First-principles data

## matlockite-type GdOCl(100) slab, 5.8 Å thick film
PBEsol results
electron affinity: 2.98 eV

## Al2Ge2O7(010) slab (P2_1/c), 14.4 Å thick film
r2SCAN results
IP: 8.16 eV

## Ti5Si3 (P63/mcm), Re substituting for Si, 1 in 12
PET-OMat-S (machine-learned potential) results
ΔE_sub: 2.25 eV

## Au2Cu3Al2(001) slab (C2/m), 18.9 Å thick film
PBEsol results
vacuum work function: 4.38 eV

## HfPtPd2 (Cmcm), neutral Pd vacancy, 32-atom cell, from the pure elements
PBEsol results
formation energy: 2.22 eV

## Ti2Al (P63/mmc), (10-10) surface, 7.8 Å film
r2SCAN+rVV10 results
surface energy σ: 2.60 J m⁻²

## V8W (I4/mmm), Nb_{V} (14-fold site), 1/24 substitution
PBEsol results
electronic density of states near the Fermi level (within about 0.4 eV): 1.429 states/eV per atom

## Pt5Al(010) slab (Cmmm), 17.5 Å thick film
r2SCAN+SOC results
vacuum work function: 5.45 eV

## VIr8Ni2(100) slab (C2/m), 19.5 Å thick film
HSE06 results
electronic density of states near the Fermi level (within about 0.2 eV): 0.673 states/eV per atom

## Cr3Ge (Pm-3n), Au_{Cr}, 1/24 substitution
LDA results
electronic density of states near the Fermi level (within about 0.4 eV): 0.873 states/eV per atom

## Ta2Nb5Pd (I4/mmm), Ta_{Pd} (q = 0), cell size N_atoms = 32
mTASK results
electronic density of states near the Fermi level (within about 0.4 eV): 0.956 states/eV per atom

## Cd8O5SeTe2 (Pmm2)
r2SCAN results
electronic density of states near the Fermi level (within about 0.4 eV): 0.103 states/eV per atom

## Rb2PoCl6(101) slab (I4/m), 11.9 Å thick film
PBEsol results
IP: 6.77 eV

## Ru3Co3Ni2Al4(100) slab (P2/m), 6.1 Å thick film
HISS results
electronic density of states near the Fermi level (within about 0.2 eV): 0.210 states/eV per atom
spin polarisation near the Fermi level: 5.04 %
maximum spin magnetic moment on a single atom: 1.820 Bohr magnetons

## WCoNi2Si5(11-20) slab (P3m1), 7.5 Å thick film
vdW-DF-cx results
electronic density of states near the Fermi level (within about 0.2 eV): 0.481 states/eV per atom

## Sc6Cu5Zn(010) slab (Cmmm), 20.5 Å thick film
PBEsol results
vacuum work function: 3.60 eV

## Li12As2BiP (Imm2)
SevenNet-0 (machine-learned potential) results
E_form: -0.62 eV/atom

## Ba4GeTeI2 (P2/m)
r2SCAN results
E_form: -1.66 eV/atom

## V2AgO6 (P-1), Va_{Ag} (q = 0), 36-atom cell, chemical potentials of the pure elements
HSE06 results
remark: doubtful: it includes the strain energy of another functional's geometry
formation energy: 2.63 eV

## CuC4N2H4Cl2, Cd substituting for Cu in a sheet, 1 in 4
HSE06 results
remark: doubtful: two programs disagree under PBEsol
total magnetic moment per cell: 3 Bohr magnetons
maximum spin magnetic moment on a single atom: 0.704 Bohr magnetons

## Ta2RhC (R-3m), Vac_{C} (q = 0), 28-atom cell, chemical potentials of the pure elements
PBEsol results
formation energy: 2.46 eV

## ordered Cd0.75Zn0.25S0.75Te0.25(11-20) slab (R3m), 12.4 Å thick film
PBEsol results
IP: 5.85 eV

## NbPd2(110) slab (I4/mmm), 11.8 Å thick film
r2SCAN results
electronic density of states near the Fermi level (within about 0.2 eV): 0.689 states/eV per atom

## CdHgMgO3 (Cc)
MS0 results
remark: doubtful: it includes the strain energy of another functional's geometry
mixing energy relative to Hg2MgO3 and Cd2MgO3 in the Cmc21 structure: -4.184 meV/atom

## ramsdellite-type TiO2, Se_{Ti}, 1/8 substitution
HSE06 results
calculated widest band gap in the vicinity of the Fermi level: 3.212 eV
calculated highest occupied to lowest unoccupied eigenvalue gap: 3.212 eV
observed: undoped TiO2 (anatase, I41/amd): band gap 3.3 eV

## Zr2S3Se (C2/m), sheet, 2 layers
HSE06+D3 results
IP: 6.68 eV
observed: ZrS1.5Se0.5 (alloy, P-3m1): ionisation energy 6.74 eV ((001) face, photoemission threshold)

## PdNiAgIn2 (P3m1), Au_{Pd} (next to 6 Ag, 2 In and 3 Ni), 1/6 substitution
WC results
electronic density of states near the Fermi level (within about 0.4 eV): 0.496 states/eV per atom

## ZnGa5O8 (I-4m2), H_{i} (q = 0), cell size N_atoms = 28
HSE03 results
electronic density of states near the Fermi level (within about 0.4 eV): 0.042 states/eV per atom

## La2Pt3AgGe4 (C222), Zn_{Ge} (site 3 of 3), 1/12 substitution
optB88-vdW results
electronic density of states near the Fermi level (within about 0.4 eV): 0.472 states/eV per atom

## TaFe2Al (P4/mmm), Pb_{Al}, 1/8 substitution
HSE06 results
remark: doubtful: it includes the strain energy of another functional's geometry
ΔE_sub: 4.39 eV

## Ga3BN2As2 (Cm), neutral As interstitial, 32-atom cell
PBEsol results
electronic density of states near the Fermi level (within about 0.4 eV): 0.111 states/eV per atom

## Hf2PbC MAX phase(11-20) slab, 8.3 Å thick film
r2SCAN results
mean nearest-neighbour distance: 2.414 Å
film thickness (nucleus to nucleus): 7.095 Å
shortest nearest-neighbor distance: 2.155 Å